Computed values

formula, symmetry, experiment, method, remark, ε(0)
BaF4Zn, "Cmc21, orthorhombic", -, DFT (PBEsol), -, 13
rock-salt FLi, -, static permittivity 8.5 (4.2 K), DFT (r2SCAN), -, 9
zincospiroffite (O8Te3Zn2), -, "static permittivity 16.2 (monoclinic, ceramic, microwave)", r2SCAN+D3, -, 17
Cs2O12TeW3, "P63, hexagonal", -, HSEsol, -, 22
BN, F-43m, "static permittivity 6.8 (zincblende, 300 K)", revPBE+D3, -, 7
wolframite-type MgMoO4, -, "MgMoO4 (C2/m): static permittivity 7 (polycrystal, microwave measurement)", r2SCAN+rVV10, -, 14
monoclinic Bi3FeMo2O12, -, -, revPBE+D3, D3 may have made this false, 27
rock-salt ClK, "Fm-3m, cubic", static permittivity 4.84 (NaCl type), hybrid DFT (HSE06), -, 5
TlTiO(PO4), Pna21, -, DFT (r2SCAN), -, 25
hexagonal perovskite Ba5O15Ta4, -, "static permittivity 30.2 (powder, microwave dielectric resonator)", revPBE+D3, -, 42
CoNb2O6, Pbcn, "static permittivity 21.4 (298 K, component 22, at 5-500 kHz)", B3LYP, -, 26
bixbyite O3Sc2, -, static permittivity 14 (bixbyite), HSE06+D3, -, 14
SmScO3, Pnma, static permittivity 24 (capacitance at room temperature), DFT-LDA, -, 24
CdCl2-type Cl2Co, -, -, "r2SCAN+rVV10, with HSE06's ε∞", -, 5
Ba5Nb4O15, P-3m1, "static permittivity 39 (ceramic, at microwave frequency)", DFT (PBEsol), -, 64
BeAlSiO4(OH), P21/c, "static permittivity 6.64 (a mean over directions, by parallel-plate capacitance, on a single crystal)", DFT (r2SCAN), -, 7
cubic Cl2Sr, -, static permittivity 9.19 (298 K), DFT-LDA, -, 7
SmAlO3, Pnma, static permittivity 19, DFT (PBEsol), -, 19
scheelite-type BaMoO4, -, "static permittivity 9.3 (ceramic, microwave frequency)", B3LYP, -, 10
bromellite (BeO), -, "static permittivity 7.35 (293 K, dielectric measurement at 2 MHz)", hybrid DFT (HSE06), -, 7
monoclinic NbO4Sm, -, "static permittivity 18.8 (ceramic, microwave frequency (GHz))", r2SCANh, -, 20
InO3Y, "P63cm, hexagonal", "static permittivity 10 (hexagonal, 298 K, impedance analysis)", r2SCAN0, -, 12
Li3BO3, P21/c, "static permittivity 5 (ceramic, microwave frequency, sintered at 600 C)", DFT (PBE), -, 7
X2-O5SiY2, -, "static permittivity 10.21 (monoclinic, single crystal, along b, 6 K, multi-mode whispering gallery microwave resonator)", DFT (r2SCAN), -, 11
InNbO6Sr2, "P21/c, monoclinic", "InNbO6Sr2 (phase not stated): static permittivity 26 (ceramic, microwave frequency)", r2SCAN+D4, -, 24
tetragonal KN3, -, static permittivity 6.9, DFT (PBE), -, 6
orthorhombic FeGdO3, -, -, "r2SCAN+D3, with HSE06's ε∞", -, 30
BaCuB2O5, C2, "static permittivity 7.3 (ceramic, microwave frequency)", PBEsol+U, on the crystal relaxed again in that, 8
Na2WO4, Fd-3m, "static permittivity 5.6 (powder, microwave dielectric measurement at 13.1 GHz)", r2SCANh, -, 6
orthorhombic CuGeO3, -, -, DFT (PBEsol), -, 9
1T-S2Zr, -, "static permittivity 34.5 (CdI2 type, in the basal plane, 298 K, infrared reflectance)", DFT-LDA, -, 37
cubic BaSnO3, Pm-3m, static permittivity 18 (cubic perovskite), revPBE, -, 26